AgIn2Y2 (P21/m, #11); r2SCAN; formation energy: -0.53 eV per atom
ErFeZn2 (C2/m); r2SCAN; formation energy: -0.29 eV per atom
CrGe4 (P-3m1, #164); r2SCAN; formation energy: 0.02 eV per atom
Sb8Sm5Th3 (R-3m, #166); r²SCAN+rVV10; formation energy: -1.33 eV per atom
Ga2Ge3Bi5 (R-3m); r²SCAN+rVV10; formation energy: 0.14 eV per atom
Li2SrF4 (I-4); r²SCAN+rVV10; formation energy: -3.54 eV per atom
AsLi5O (C2/m, #12); r²SCAN+rVV10; formation energy: -1.30 eV per atom
Ba2O(O2) (C2/m); r2SCAN; formation energy: -2.35 eV per atom
Ba3Cu2Se4Sr (I-42m, #121); r2SCAN; formation energy: -1.73 eV per atom
Co2GeHf (Fm-3m, #225); r2SCAN; formation energy: -0.43 eV per atom
AgBaF11Mn3Ni (R3c, #161); r2SCAN; formation energy: -2.79 eV per atom
scandium monoantimonide (P63/mmc, #194); r²SCAN+rVV10; formation energy: -1.12 eV per atom [experiment: ScSb (Fm-3m): formation enthalpy -224 kJ/mol (298 K, direct synthesis calorimetry)]
PbTe4Y2 (Pnma, #62), no spin; r²SCAN+rVV10; formation energy: -1.31 eV per atom
CoF7Mo (P-1, #2); r²SCAN+U+rVV10; formation energy: -2.48 eV per atom
Al8IrRh7 (Pm-3m, #221); r2SCAN; formation energy: -1.15 eV per atom
AsCuInO5 (P-1, #2); r²SCAN+rVV10; formation energy: -1.41 eV per atom
As2Se5Zr (P-1, #2); r²SCAN+rVV10; formation energy: -0.66 eV per atom
N2O7Ru (C2/m, #12); r²SCAN+rVV10; formation energy: -0.51 eV per atom
CoMg2Se3 (P4/nmm, #129); r²SCAN+rVV10; formation energy: -1.04 eV per atom
Cd4GeSe4Te2 (Cc, #9); HSE06+D3; formation energy: -0.53 eV per atom
As4Ba3Mo2 (Pm, #6); r2SCAN; formation energy: -0.92 eV per atom
Na2CdOF2 (P4/nmm); r²SCAN+rVV10; formation energy: -2.40 eV per atom
MgN4Nb2 (R-3m, #166); r2SCAN; formation energy: -0.97 eV per atom
V6AsP (F4132); r2SCAN; formation energy: -0.62 eV per atom